First-principles data

formula & space group & functional & estimated energy of Ce³⁺'s 5d-4f emission [eV] \\
\hline
scheelite-type barium molybdate & - & an estimate of Ce³⁺'s light (r²SCAN+U ΔSCF and a learned potential's force constants, scaled to measurement) & 3.18 \\
orthorhombic LaYO3 & Pnma & an estimate of Ce³⁺'s light (r²SCAN+U ΔSCF and a learned potential's force constants, scaled to measurement) & 3.46 \\
BaSi4O9 & P321 & an estimate of Ce³⁺'s light (PBEsol ΔSCF and a learned potential's force constants, scaled to measurement) & 3.90 \\
Cs2LiLuCl6 & Fm-3m & an estimate of Ce³⁺'s light (r²SCAN+U ΔSCF and a learned potential's force constants, scaled to measurement) & 3.51 \\
Rb3GdBr6 & C2 & an estimate of Ce³⁺'s light (r²SCAN+U ΔSCF and a learned potential's force constants, scaled to measurement) & 3.47 \\
Sr3GeO5 & I4cm & an estimate of Ce³⁺'s light (PBEsol ΔSCF and a learned potential's force constants, scaled to measurement) & 2.55 \\
NaSr4B3N6 & Im-3m & an estimate of Ce³⁺'s light (r²SCAN+U ΔSCF and a learned potential's force constants, scaled to measurement) & 2.51 \\
Gd3(BO3)2(OH)3 & Cc & an estimate of Ce³⁺'s light (r²SCAN+U ΔSCF and a learned potential's force constants, scaled to measurement) & 3.26 \\